At the PET-OMAD-S (machine-learned potential) level, Ta2NbN3 in Imm2 (Imm2 order with 42% unlike pairs) shows a formation energy of -1.4 eV per atom.

According to PET-OMAD-S+D3(BJ) (machine-learned potential), BaCl<sub>2</sub> (barium chloride) in #62 (-3.6% equibiaxial strain in (001)) has a strain energy E<sub>s</sub> of 13.25 meV atom⁻¹ and a mean biaxial stress (tension positive) of -2.269 GPa.

At the PBEsol level, TiNbMo2 in Imm2 (+1.6% uniaxial strain along [100]) shows a mean density of states in a window of roughly ±0.2 eV centred on E<sub>F</sub> of 0.855 states/eV per atom, an average electron speed at the Fermi level of 4.266 10⁵ m/s, a strain energy E<sub>s</sub> of 2.681 meV atom⁻¹ and a longitudinal stress in uniaxial tension (+) or compression (−) of 3.614 GPa.

According to PBEsol, C8 Nb1 Si7 in #156 (+3% equibiaxial strain in (0001)) has a (0001) out-of-plane strain of -0.792 %.

According to HSE06@PBE, Li<sub>2</sub>TaNbO<sub>6</sub> (lithium tantalum niobium oxide) in #148 (at 4 GPa) has a calculated smallest valence-to-conduction band gap at the same k-point of 4.902 eV.

At the PBE level, ZnSnO<sub>3</sub> (zinc tin oxide) in #12 (+2.25% shear, axes [100] and [010]) (remark: doubtful) shows a hole eff. mass (directional harmonic avg.) of 3.008 mₑ.

At the PBE level, TiPtSi2 in Pmn21 (+3% biaxial strain in the (001) plane, other dimensions held) shows a mean nearest-neighbour distance of 2.554 Å, a shortest Si–neighbor distance in the first coordination shell of 2.530 Å and a maximum first-shell bond length around silicon of 2.729 Å.

According to PBEsol, Re2N3F3 in C2 (+1.5% uniaxial strain along [001], other dimensions held) has a calculated band gap of 0.0 eV.

At the PET-MAD-S 1.6 (machine-learned potential) level, As1 Ca3 Cl3 in #221 shows a compression modulus of 39 GPa.

According to SCAN, simple cubic Sn (at 4 GPa) has a volume per atom of 27 Å³ per atom. In the lab, Sn (I41/amd) at ambient pressure shows a volume of 27.05 Å³/atom (diffraction).

According to PET-OMat-S (machine-learned potential), AgFeO<sub>2</sub> (silver iron oxide) in #63 (+3% strain applied along the [100] axis) has a largest normal-mode wavenumber at the simulation cell's Brillouin-zone center of 628.5 cm-1, a strain energy E<sub>s</sub> of 5.627 meV atom⁻¹ and a longitudinal stress in uniaxial tension (+) or compression (−) of 4.541 GPa.

According to PBEsol, In4PSb3 in Pmm2 (+2.4% uniaxial strain along [001]) has a strain energy E<sub>s</sub> of 2.391 meV atom⁻¹ and a longitudinal stress in uniaxial tension (+) or compression (−) of 1.017 GPa.

At the r²SCAN level, Mg<sub>2</sub>Zn<sub>3</sub>O<sub>5</sub> (magnesium zinc oxide) in #166 (at 9 GPa) shows a hole eff. mass (directional harmonic avg.) of 1.226 mₑ.

According to PBEsol, Al1 I1 Mg1 Se2 in #10 (+1.8% shear, axes [001] and [010]) has a minimum optical phonon frequency ω<sub>min</sub> at the Γ point (imaginary modes negative) of 38.91 cm-1, an average ε<sub>∞</sub> of 6.639 and a long-wavelength refractive index n<sub>∞</sub> averaged over polarisation directions of 2.576.

According to PBE+D3(BJ), BiAlO3 in R3m (-1.5% biaxial strain in the (0001) plane) has a calculated smallest valence-to-conduction band gap at the same k-point of 2.894 eV.

At the PBE level, ScN (scandium nitride) in #194 (-0.75% equibiaxial strain in (0001)) shows a calculated smallest valence-to-conduction band gap at the same k-point of 1.142 eV. Experimentally, unstrained ScN (rock-salt, Fm-3m) has a smallest direct gap of 2.1 eV.

According to PET-OMAD-S (machine-learned potential), Li1 Na1 Nb1 S6 Sb1 in #146 (+1.5% strain applied along the [0001] axis) has a strain energy E<sub>s</sub> of 0.459 meV atom⁻¹ and a longitudinal stress in uniaxial tension (+) or compression (−) of 0.377 GPa.

At the LDA level, CuGaSe<sub>2</sub> (copper gallium selenide) in #31 (-1% equibiaxial strain in (100)) shows a maximum first-shell bond length around gallium of 2.484 Å and a (100) out-of-plane strain of 0.913 %.

According to PBE, ScAlO<sub>3</sub> (scandium aluminum oxide) in #155 (+2% equibiaxial strain in (0001)) has a strain energy E<sub>s</sub> of 10.09 meV atom⁻¹ and a mean biaxial stress (tension positive) of 7.940 GPa.

According to PET-OMAD-S (machine-learned potential), Ga1 Mg1 N4 Sc1 Sn1 in #6 (+1.2% equibiaxial strain in (100)) has a strain energy E<sub>s</sub> of 2.655 meV atom⁻¹ and a mean biaxial stress (tension positive) of 2.645 GPa.

According to r²SCAN, C2 Hf1 Si1 in #160 (+2.25% shear, axes [11-20] and [1-100]) has a calculated smallest valence-to-conduction band gap at the same k-point of 1.561 eV.

At the GFN1-xTB (tight binding) level, C1 Si5 in #187 shows a mean density of states in a window of roughly ±0.4 eV centred on E<sub>F</sub> of 0.140 states/eV per atom.

According to MACE-MPA-0 (machine-learned potential), Sc2LuAlO6 in P-6m2 has a formation energy of -3.4 eV per atom.

According to optB86b-vdW, TiNb<sub>2</sub>TaC<sub>4</sub> (titanium niobium tantalum carbide) in #10 (+1.6% equibiaxial strain in (010)) has a mean density of states in a window of roughly ±0.2 eV centred on E<sub>F</sub> of 0.352 states/eV per atom.

According to rSCAN, Ca<sub>2</sub>RhO<sub>4</sub> (calcium rhodium oxide) in #64 has a mean density of states in a window of roughly ±0.4 eV centred on E<sub>F</sub> of 0.386 states/eV per atom, an electron spin polarization in an energy window around E<sub>F</sub> of -59.54 % and a maximum local spin moment of 0.628 μ_B.

At the LAK level, Hg2 S1 Te1 in #166 (keeping the Pb<sub>2</sub>TeS lattice) shows a DOS at E<sub>F</sub> of 0.642 states/eV per atom.

At the r²SCAN level, TaNbC in P3m1 (remark: doubtful: it includes the strain energy of another functional's geometry) shows a formation energy of -0.7 eV per atom.

At the PBEsol level, V<sub>2</sub>O<sub>5</sub> (vanadium oxide) in #12 (remark: doubtful) shows a hole eff. mass (directional harmonic avg.) of 2.102 mₑ.

At the r2SCAN+rVV10 level, PtCu6 in R-3m (-3% biaxial strain in the (0001) plane) shows a calculated band gap of 0.0 eV.

According to SCAN, cubic BAs in #216 (+1% equibiaxial strain in (001)) has a calculated smallest valence-to-conduction band gap at the same k-point of 3.397 eV. Experimentally, unstrained BAs (F-43m) has a smallest direct gap of 4.12 eV (298 K, ellipsometry).

According to PET-OMAD-S (machine-learned potential), ZrWO<sub>5</sub> (zirconium tungsten oxide) in #107 (at 1.5 GPa) has a volume per atom of 19 Å³ per atom.

According to PET-MAD-S 1.6 (machine-learned potential), YScN<sub>2</sub> (yttrium scandium nitride) in #156 (+2% strain applied along the [0001] axis) has a strain energy E<sub>s</sub> of 5.463 meV atom⁻¹ and a longitudinal stress in uniaxial tension (+) or compression (−) of 6.705 GPa.